DFT results

| compound | symmetry | system | observed | theory | remark | top zone-centre optical mode [cm-1] |
|---|---|---|---|---|---|---|
| ordered Mg0.5Cd0.5Al0.5Ga1.5O4 | R3m, #160 | - | - | MACE-MPA-0 (machine-learned potential) | without LO-TO splitting | 720 |
| Sr2TlAsI2 | P-6m2, #187 | ε_biax = +2.25% in the (0001) plane | - | DFT (PBE) | without LO-TO splitting | 159 |
| ordered Hg0.25Cd0.75S0.75Se0.25 | P3m1, #156 | - | - | DFT (PBEsol) | without LO-TO splitting | 288 |
| rhombohedral barium metatitanate | R3m, #160 | ε_biax = +2% in the (0001) plane | unstrained BaTiO3 (R3m): highest zone-centre phonon 522 cm⁻¹ (single crystal, Raman scattering) | DFT (PBE) | without LO-TO splitting | 542 |
| Ba2InSbO6 | P4/mmm, #123 | - | - | DFT (PBEsol) | without LO-TO splitting | 678 |
| ordered Hf0.25Zr0.25Ti0.5O2 | P422, #89 | - | - | MACE-MPA-0 (machine-learned potential) | without LO-TO splitting | 716 |
| Li2Ga2SSe3 | P3m1 | on the lattice of In2Ga2SSe3 | - | PBE+D3(BJ) | without LO-TO splitting | 419 |
| iridium platinum palladium silicide (IrPt2PdSi4) | Pm, #6 | - | - | PET-OMAD-S (machine-learned potential) | without LO-TO splitting | 415 |